ordered Hf0.25Zr0.75O2 (space group #21)
functional: GGA-PBEsol
E_form: -3.5 eV atom⁻¹

Co2 Ni1 Pt1 (space group #47)
functional: GGA-PBEsol
E_form: 0.0 eV atom⁻¹

Cu3 Sr1 (space group #166)
functional: GGA-PBEsol
E_form: 0.0 eV atom⁻¹

Ga1 Rh1 Zr1 (space group #189)
functional: HSE06
E_form: -1.0 eV atom⁻¹

Mg7 P3 (space group #186)
functional: r2SCAN+SOC
remark: doubtful: it includes the strain energy of another functional's geometry
E_form: -0.4 eV atom⁻¹

Cr2FeGaN (space group P4/mmm)
functional: rMS-RPBEl
remark: doubtful
E_form: -0.1 eV atom⁻¹

Ga1 Ni4 Pt4 (space group #139)
functional: MACE-MPA-0 (machine-learned potential)
E_form: -0.2 eV atom⁻¹

Li1 O6 Ti3 (space group #8)
functional: MACE-MPA-0 (machine-learned potential)
E_form: -3.0 eV atom⁻¹

As4 Cd1 Ga2 Si1 (space group #121)
functional: r²SCAN
E_form: -0.3 eV atom⁻¹

Bi1 Te1 (space group #225)
functional: PET-MAD-S 1.6 (machine-learned potential)
E_form: -0.1 eV atom⁻¹
expt.: Bi1 Te1 (P-3m1): formation enthalpy -34 kJ/mol (298 K, EMF of concentration cells)

C14 Cl8 S2 (space group #14)
functional: rVV10
E_form: -0.1 eV atom⁻¹

Cu1 Os4 V5 (space group #123)
functional: r2SCAN-L
remark: doubtful: it includes the strain energy of another functional's geometry
E_form: -0.2 eV atom⁻¹

S2 Te4 V3 (space group #156), magnetic ordering: ferromagnetic
functional: r2SCAN+rVV10
remark: doubtful: it includes the strain energy of another functional's geometry
E_form: -0.5 eV atom⁻¹

Ag1 Al1 U1 (space group #194)
functional: GGA-PBEsol
E_form: 0.1 eV atom⁻¹

C10H6Ga2F4N4 (space group #12)
functional: r2SCAN+D3(BJ)
remark: doubtful: it relaxed to a cell whose proportions differ from the given one's by over 8%
E_form: -0.4 eV atom⁻¹

ordered Ti0.25Zr0.75SSe (space group #156)
functional: r2SCAN+D3(BJ)
E_form: -1.6 eV atom⁻¹

Mn1 Na2 S2 (space group #72)
functional: LDA
remark: not the ground state; doubtful: it includes the strain energy of another functional's geometry
E_form: -0.9 eV atom⁻¹

Zr3GeP (space group Cmcm)
functional: optB86b-vdW
remark: doubtful: it includes the strain energy of another functional's geometry
E_form: -1.0 eV atom⁻¹

Ga2 P2 Sr1 (space group #194)
functional: optB88-vdW
E_form: -0.8 eV atom⁻¹

Ba1 Fe2 La1 O6 (space group #123)
functional: r²SCAN
E_form: -2.5 eV atom⁻¹

Cu1 Fe3 Ni1 Pt1 (space group #6)
functional: GGA-PBEsol
E_form: 0.0 eV atom⁻¹

Ag1 Mn1 Se4 Sn1 (space group #74)
functional: AM05
remark: doubtful: it includes the strain energy of another functional's geometry
E_form: -0.3 eV atom⁻¹

Co1 In1 Ni4 (space group #6)
functional: r²SCAN
E_form: 0.1 eV atom⁻¹

Mg2As2O7 (space group P-1)
functional: GGA-PBEsol
E_form: -1.9 eV atom⁻¹

CsCl-type InLa
functional: r2SCAN+SOC
remark: doubtful: it includes the strain energy of another functional's geometry
E_form: -0.7 eV atom⁻¹

Pb3MgS4 (space group Cmmm)
functional: HSE06
E_form: -0.7 eV atom⁻¹

B2 Pd3 Yb1 (space group #191)
functional: TPSS
E_form: -0.4 eV atom⁻¹

VRu2Zn (space group Fm-3m)
functional: RPA@r2SCAN
E_form: -0.2 eV atom⁻¹

Bi1 O3 Sr1 (space group #12)
functional: SevenNet-l3i5 (machine-learned potential)
E_form: -1.8 eV atom⁻¹

Fe2 O9 Sn1 Sr3 (space group #164)
functional: r²SCAN
remark: doubtful: it includes the strain energy of another functional's geometry
E_form: -2.3 eV atom⁻¹

In1 S3 Y1 (space group #36)
functional: rev-vdW-DF2
E_form: -1.4 eV atom⁻¹

ordered Mg0.5Zn0.5Rh2Ga (space group #119)
functional: SOGGA
remark: doubtful: it includes the strain energy of another functional's geometry
E_form: -0.6 eV atom⁻¹